First-principles data

When WZrS2Se2 (space group P3m1) is calculated with GFN1-xTB (tight binding) (remark: doubtful: it relaxed to a cell whose proportions differ from the given one's by over 8%), the V/N is 20 Å3/atom.
We ran HSE on Pb3CdSe4 (space group P4/mmm, #123) and found that its calculated lowest direct bandgap is 0.806 eV.
We ran GGA-PBEsol on Cs2AuBi (space group Cmcm, #63) (+1.5% isotropic strain within the (100) plane) and found that its CBM effective mass is 0.21 m₀.
We ran vdW-DF-cx on MnSn6 (space group Cmcm) and found that its density of electronic states g(E) within roughly 0.4 eV on either side of the Fermi level is 0.617 states/eV per atom, its spin polarisation near the Fermi level is -14.42 % and its largest atomic spin magnetic moment is 3.607 μ_B.
When Hf3SSe2Te3 (space group P3m1) (+0.8% biaxial strain in the (0001) plane) is calculated with DFT-LDA, the density of electronic states g(E) within roughly 0.2 eV on either side of the Fermi level is 0.230 states/eV per atom.
When C6H22Br4N2Sn (space group P-1, #2) is calculated with rVV10, the CBM effective mass is 0.97 m₀.
When B2O3-II is calculated with HSE, the V/N is 7 Å3/atom. As measured, B2O3 (P3121) has a volume of 9.05 Å³/atom (diffraction).
We ran MS-PBEl on HfNb2MoC4 (space group C2/m, #12) (+1.5% [001] uniaxial strain) and found that its V/N is 11 Å3/atom.
We ran r2SCAN+D3(BJ) on La2SnI2 (space group R-3m) and found that its reciprocal of the direction-averaged inverse hole effective mass is 0.708 m₀.
When ThCr2Si2-type BaPd2As2 (at p = 4.5 GPa) is calculated with DFT-LDA, the calculated E_gap is 0.0 eV. In experiments on BaPd2As2 (I4/mmm) at ambient pressure, the band gap is 0 eV (a metal, no gap).
When TiGeO4 (space group Cmmm) is calculated with GGA-PBEsol, the E_f is -2.5 eV/atom.
When SrCa4MgSe6 (space group C2/m, #12) is calculated with SevenNet-0+D3(BJ) (machine-learned potential), the V/N is 25 Å3/atom.